Simulation summary

crystal, space group, system, observed, theory, theoretical energy gap [eV]
CSiGe2, No. 25, -, -, HISS, 0.00
FeGa, No. 191, -, -, TM, 0.00
ordered Cd0.25Hg0.5Zn0.25Te, No. 25, -, -, r²SCAN0, 1.67
chalcopyrite CdSnP2, I-42d, -, band gap 1.17 eV, LAK, 1.25
LuSc2InN4, No. 123, -, -, hybrid DFT (HSE06), 1.43
ordered Cs0.5Rb0.5SbS0.5Te1.5, No. 1, -, -, r²SCAN+D3(BJ)-ATM, 1.45
TaRu2Al3, P4mm, -, -, hybrid DFT (HSE06), 0.00
Y2ZnSi, No. 38, fixed Y2ZnAl cell, -, HSE12, 0.00
Ca3SSe2, No. 71, -, -, DFT (r2SCAN), 2.56
Rb4BiAsSb4, No. 42, -, -, TPSSh, 0.63
ordered ScCuSTe0.5Se0.5, No. 8, -, -, DFT (LDA), 0.32
Zn5SnSi, No. 123, -, -, hybrid DFT (HSE06), 0.00
In2Te3, I41md, -, In2Te3 (F-43m): band gap 1.2 eV, B3PW91, 2.36
HfTiS4, P-3m1, +2.4% biaxial strain in the (0001) plane, -, r²SCAN0, 2.01
AgPdO2, No. 47, fixed AgCuO2 cell, -, DFT (PBEsol), 0.00
HP-Bi2O3, P31c, "+1.6% biaxial strain in the (0001) plane, other dimensions held", "unstrained Bi2O3 (cubic): band gap 2.9 eV (300 K, approximate)", GW (G0W0@r²SCAN), 2.48
Ag2HgCl3I, No. 1, -, -, DD-r²SCANH, 3.60
Li2GeSe3, No. 44, -, -, DFT (r2SCAN), 0.95
Na3LiSr2O4, Cm, -1% biaxial strain in the (100) plane, -, hybrid DFT (HSE06), 4.42
InCdGaF6, P312, -, -, evGW0@r²SCAN, 5.79
4H-SiC, P63mc, at 2.5 GPa, "SiC (4H, P63mc) at ambient pressure: band gap 3.3 eV (approximate)", r²SCAN0, 4.13
RuRh2Ag, No. 123, -, -, HSE12s, 0.00
LiYAuIn, No. 216, -, -, hybrid DFT (HSE06), 0.19
Ba2PbF6, No. 71, -, -, r²SCAN+rVV10, 5.26